DFT results

* 24R-SiC (space group R3m), +1.5% uniaxial strain along [11-20]: GFN1-xTB (tight binding) harmonic mean of the directional hole effective masses 0.844 mₑ [measured: unstrained SiC (6H, P63mc): hole mass = 1 m_e]
* diopside (CaMgSi₂O₆) (space group C2/c, #15): r²SCAN lattice parameter along the a axis 9.757 Å, cell length b 8.906 Å, cell length c 5.257 Å, D_calc 3.273 g/cm^3, mean nearest-neighbor separation 1.731 Å, β (conventional cell) 105.9 deg [measured: a = 9.743, b = 8.923, c = 5.251 Å (on the paper's own axes), density = 3.29 g/cm³ (diopside, specific gravity)]
* FeCo4 (space group I4/mmm), -1% uniaxial strain along [100]: GGA-PBE magnetization M 1.77 μ_B/atom [measured: unstrained Fe0.2Co0.8 (alloy): saturation moment per atom = 1.95 μB]
* cubic KNbO₃ (space group Pm3̄m, #221): GGA-PBEsol computed smallest valence-to-conduction band gap at the same k-point 2.125 eV
* ScInN2 (space group P3m1): GGA-PBEsol (remark: without LO-TO splitting) highest optical phonon frequency at Γ 561 1/cm
* trigonal ordered TaS₀.₅Se₁.₅ (space group P3m1, #156): PBE+D3(BJ) D_calc 8.578 g/cm^3, mean nearest-neighbor separation 2.552 Å, lattice parameter along the a axis 3.394 Å, cell length c 12.24 Å, average Ta-site bond length (6 nearest neighbors) 2.564 Å
* monoclinic ordered Mg₀.₅Cd₀.₅SnO₂ (space group Pm, #6): GGA-PBEsol harmonic mean of the directional hole effective masses 1.669 mₑ
* monoclinic YScSi₂O₇ (space group C2/m, #12), C2 order with 67% unlike pairs: GGA-PBEsol atomic volume 12.1 Å³/atom